Q: What does r2SCAN give for substitutional phosphorus on the silicon site (P_Si) (site 1 of 4) in GeSi4C4Sn (space group Cm) (1 out of 12)?
A: The energy of substitution is 1.70 eV.

Q: What does PBEsol give for a (100)-oriented surface of NiPtCo (space group P4/nmm) (t_film = 5.3 Å)?
A: The vacuum work function is 5.22 eV.

Q: What does LDA give for a 2D sheet of 3R-NbSe2 (space group R3m) (thickness 1 layer) (remark: doubtful: it includes the strain energy of another functional's geometry)?
A: The E_f is -0.82 eV/atom.

Task: estimate the LDA result for the (110) surface of MgHgS2 (space group P4/mmm) (8.1 Å film).
Answer: vacuum work function 5.23 eV

Task: estimate the PBE result for a (001)-oriented surface of orthorhombic NiGe (space group Pnma) (t_film = 8.8 Å).
Answer: surface energy 1.36 J/m2

Task: estimate the PBE result for a (11-20)-oriented surface of AlScO3 (space group R3c) (t_film = 10.2 Å).
Answer: ionization energy 6.67 eV

Q: What does WC give for a (001)-oriented surface of rock-salt ZrC (t_film = 7.1 Å) (remark: doubtful: it includes the strain energy of another functional's geometry)?
A: The surface energy is 1.86 J/m2.
In experiments on ZrC (Fm-3m), the mean surface energy is 0.9 J/m².

Task: estimate the PBEsol0 result for a neutral vacancy on the gallium sublattice (V_Ga) (next to 2 As and 2 P) in Ga3In2P2As3 (space group Cm) (30-atom simulation cell).
Answer: calculated largest energy gap near the Fermi level 0.682 eV, calculated E_gap (HOMO-LUMO) 0.556 eV and maximum spin magnetic moment on a single atom 0.214 μ_B

Q: What does PBE+D3(BJ) give for a (11-20)-oriented surface of CaKCO3F (space group P-6m2) (t_film = 10.2 Å)?
A: The calculated band gap is 4.39 eV.

Task: estimate the PET-OMat-S (machine-learned potential) result for substitutional manganese on the gallium site (Mn_Ga) (site 1 of 2) in Ga2InN3 (space group P63mc) (1 out of 12).
Answer: energy of substitution 1.46 eV

Q: What does LDA give for a 2D sheet of α-SnO (number of layers: 5)?
A: The cleaving energy is 0.56 J/m2.

Q: What does PBEsol give for CsSnI3 (space group R-3m)?
A: The cell volume per atom is 46.1 Å³/atom.
Experimentally, CsSnI3 (Pnma) has a volume of 43.59 Å³/atom (300 K, diffraction).

Task: estimate the PBEsol result for a neutral vacancy on the phosphorus sublattice (V_P) in GaAlNP (space group R3m) (28-atom simulation cell).
Answer: average nearest-neighbor outward relaxation at the defect site -0.206 Å and maximum atomic displacement in the host lattice 0.343 Å

Q: What does r2SCAN give for a (100)-oriented surface of TiSiO4 (space group Cmmm) (t_film = 12.6 Å)?
A: The calculated minimum vertical band gap is 1.734 eV.

Q: What does PBEsol give for a (11-20)-oriented surface of hcp Fe (t_film = 4.9 Å) (remark: doubtful)?
A: The calculated band gap is 0.00 eV.
Measurements on bulk Fe (Im-3m) find a band gap of 0 eV (a metal, no gap).

Task: estimate the r2SCAN+D3(BJ)-ATM result for SnCs4GeI11Cl (space group Cm).
Answer: E_f -1.28 eV/atom